When Sr2AlNbO6 in Fm-3m is calculated with optB88-vdW, the average volume per atom is 12.1 Å³/atom.
We ran PET-OMat-S (machine-learned potential) on Mg2PbS3 in P3m1 and found that its average volume per atom is 26.8 Å³/atom.
When Mo4Te7Se in Cm (-3.6% biaxial strain in the (100) plane) is calculated with r2SCAN+rVV10, the average volume per atom is 23.9 Å³/atom.
When SnZnCu2Se2Te2 in P1 (P1-ordered, unlike-pair fraction 50%) is calculated with GGA-PBEsol, the average volume per atom is 25.3 Å³/atom.
When AgGaP2Se6 in P-31c (+1% biaxial strain in the (0001) plane) is calculated with r2SCAN+D3(BJ), the average volume per atom is 23.8 Å³/atom. Experiment gives unstrained AgGaP2Se6 (P-31c) a volume of 23.44 Å³/atom (diffraction).
When Ga5CoLa in P4/mmm is calculated with GGA-PBEsol, the average volume per atom is 18.1 Å³/atom.
When InPd6Mg in P4/mmm is calculated with vdW-DF2, the average volume per atom is 17.6 Å³/atom.
We ran r²SCAN on Bi2MgO4 in C2/m and found that its average volume per atom is 14.4 Å³/atom.
We ran LDA on AuAg4Zn4 in I4/mmm (remark: doubtful: it relaxed to a cell whose proportions differ from the given one's by over 8%) and found that its average volume per atom is 14.6 Å³/atom.
We ran GGA-PBEsol on Zr4C2AsO in R-3m and found that its average volume per atom is 14.1 Å³/atom.
When germanium diselenide in I-42d ((110) biaxial strain, ε = -1%) is calculated with LDA (remark: doubtful: it relaxed to a cell whose proportions differ from the given one's by over 8%), the average volume per atom is 25.0 Å³/atom.
When Mo7Co6 in R-3m is calculated with GGA-PBEsol, the average volume per atom is 12.7 Å³/atom.
We ran PET-OMat-S (machine-learned potential) on Fe3RuTi4 in I4/mmm (I4/mmm-ordered, unlike-pair fraction 42%) and found that its average volume per atom is 13.4 Å³/atom.
We ran SevenNet-0 (machine-learned potential) on ordered Cd0.6Hg0.4S0.6Te0.4 in I-4m2 (uniaxial strain ε = -1.2% along [001]) and found that its average volume per atom is 30.2 Å³/atom.
We ran GGA-PBEsol on La4IrO7 in C2/m (at 8 GPa) and found that its average volume per atom is 14.2 Å³/atom.
We ran PET-OMat-S (machine-learned potential) on CuBa2As2 in Cmc21 and found that its average volume per atom is 32.1 Å³/atom.
We ran r²SCAN on In2Cd2AuIr in P4/mmm and found that its average volume per atom is 22.3 Å³/atom.
When C5H4N2Se2 in P21/m (at a pressure of 1.5 GPa) is calculated with r2SCAN+D3(BJ), the average volume per atom is 11.0 Å³/atom.
When PtCr3 in Pm-3m is calculated with SevenNet-l3i5 (machine-learned potential), the average volume per atom is 12.9 Å³/atom. Experiment gives PtCr3 (Pm-3n) a volume of 13.03 Å³/atom (diffraction).
We ran GGA-PBEsol on Sr2Au2CoO2Se2 in I4/mmm and found that its average volume per atom is 17.2 Å³/atom.
When Nb2Ta3Mo4 in P-3m1 is calculated with MACE-MPA-0 (machine-learned potential), the average volume per atom is 17.0 Å³/atom.
We ran HSE on PbPd2Sc2 in P4/mbm and found that its average volume per atom is 19.5 Å³/atom.
We ran PET-MAD-S 1.6+D3(BJ) (machine-learned potential) on ordered HgS0.25Se0.5Te0.25 in Pmm2 (at a pressure of 2 GPa) and found that its average volume per atom is 28.5 Å³/atom.
We ran PET-OMAD-S (machine-learned potential) on TaSiGe in P3112 and found that its average volume per atom is 15.1 Å³/atom.